The (10-11) surface of MgBe2N2 (P-3m1) (13.6 Å film) was studied in r²SCAN+D3(BJ)-ATM, where its E_vac − E_VBM equals 4.1 eV.
the monoclinic Al3PAs2 (100) surface (C2) (5.9 Å thin film) was studied in optPBE-vdW, where its E_vac − E_VBM equals 5.5 eV.
Within LDA, the cubic Cs2AgGaCl6 (110) surface (Fm-3m) (10.8 Å thin film) is found to have an E_vac − E_VBM of 6.6 eV.
In experiments on CeO2 (Fm-3m), the ionisation energy is 7.7 eV (film, (111) face, photoelectron spectroscopy). The (111) surface plane of ceria (CeO2) (6.2 Å thin film) was studied in r²SCAN+SOC, where its E_vac − E_VBM equals 6.5 eV.
Within HSE06, the monoclinic Tl4ZrTe4 (110) surface (C2/m) (16.2 Å thin film) is found to have an E_vac − E_VBM of 4.8 eV.
the monoclinic InBiS2 (010) surface (C2/m) (9.3 Å thin film) was studied in r²SCAN+SOC, where its E_vac − E_VBM equals 4.9 eV.
A sheet of AgCoCl3 was studied in HSE06, where its E_vac − E_VBM equals 7.4 eV.
The (100) surface of NaAlSe2 (I4/mcm) (11.3 Å film) was studied in r²SCAN+D3(BJ)-ATM, where its E_vac − E_VBM equals 6.4 eV.